{"compound": "AlBP2", "space_group": "No. 31", "system": "+2.25% axial strain in the [100] direction", "method": "MGGAC", "calculated Eg (direct) [eV]": 1.307}
{"compound": "Bi2Sb2S2TeSe3", "space_group": "Cm", "method": "LDA", "remark": "doubtful: it includes the strain energy of another functional's geometry", "ΔEf [eV/atom]": -0.3}
{"compound": "YTiZr", "space_group": "No. 156", "method": "SevenNet-l3i5 (machine-learned potential)", "Hill shear modulus [GPa]": 7.93, "VRH-averaged elastic modulus E [GPa]": 22.93, "elastic tensor component C11 [GPa]": 89.89, "elastic tensor component C12 [GPa]": 62.48, "elastic tensor component C13 [GPa]": 59.78, "elastic tensor component C33 [GPa]": 94.76}
{"compound": "CdHg2Be2O5", "space_group": "No. 160", "method": "PBEsol", "atomic volume [Å^3/atom]": 12}
{"compound": "MgAsSe2Br", "space_group": "C2/m", "method": "r2SCAN", "remark": "without LO-TO splitting", "maximum zone-center phonon frequency (no LO-TO splitting) [cm⁻¹]": 290}
{"compound": "RhSn2", "space_group": "Fm-3m", "system": "-2% biaxial strain in the (001) plane", "method": "PBEsol", "atomic volume [Å^3/atom]": 21, "measured": "unstrained RhSn2 (I4/mcm): volume 19.25 Å³/atom (diffraction)"}
{"compound": "ordered Sr0.75Ca0.25Se2", "space_group": "No. 3", "system": "+2.4% strain along the [001] axis, no transverse cell relaxation", "method": "PBEsol", "remark": "without LO-TO splitting", "maximum zone-center phonon frequency (no LO-TO splitting) [cm⁻¹]": 230}
{"compound": "RbScHgBr6", "space_group": "P312", "method": "r2SCAN", "ΔEf [eV/atom]": -1.6}
{"compound": "KRbAl2Te4", "space_group": "No. 10", "method": "r2SCAN+D3(BJ)", "ΔEf [eV/atom]": -0.9}
{"compound": "ThCr2Si2-type SrCo2Si2", "method": "HSE06", "atomic volume [Å^3/atom]": 16}
{"compound": "In5GaSb6", "space_group": "No. 157", "method": "PET-MAD-S 1.6 (machine-learned potential)", "remark": "without LO-TO splitting", "maximum zone-center phonon frequency (no LO-TO splitting) [cm⁻¹]": 196}
{"compound": "1T-SiTe2", "system": "(0001)-plane biaxial strain: +2.4%, cell clamped out of plane", "method": "M06-SX", "electronic density of states near the Fermi level (within about 0.2 eV) [states/eV per atom]": 0.286, "Fermi-surface average of vF [10⁵ m/s]": 5.662}